First-principles data

Q: What does DFT (r2SCAN) give for the (331) cubic ZnIr₂Zr surface (Fm-3m)?
A: The workfunction is 4.3 eV.

Task: estimate the G0W0@r2SCAN result for tetragonal AlGeAsO₆ (P4₂nm).
Answer: calculated QP gap at the G0W0 level 4.86 eV

Q: What does DFT (r2SCAN) give for BeS (Pc)?
A: The ΔEf is -1.1 eV/atom.
In experiments on BeS (F-43m), the formation enthalpy is -233 kJ/mol (298 K, thermochemical tables).

Task: estimate the DFT (r2SCAN) result for the (110) tetragonal GaIr₄Fe₂Li surface (I4₁/amd).
Answer: workfunction 4.8 eV

Q: What does DFT (PBEsol) give for orthorhombic TaTi₃Ba₂As₄O₂ (Cmmm)?
A: The E_surf for the lowest-energy termination of the most easily formed face is 0.50 J m-2.

Q: What does r2SCAN+D4 give for 3R-tantalum diselenide (R3m)?
A: The maximum local magnetic moment is 0.40 μ_B, the magnetic polarization J is 0.00 T and the lowest energy among non-FM spin configurations, referenced to FM is -29 meV per magnetic atom.

Q: What does DFT (r2SCAN) give for monoclinic Nb₁₁ScN₂₀ (Pm)?
A: The ΔEf is -1.0 eV/atom.

Task: estimate the DFT (r2SCAN) result for rhombohedral Zn₈Au₇Ag₁₂Rh (R3m).
Answer: calculated electronic band gap 0.0 eV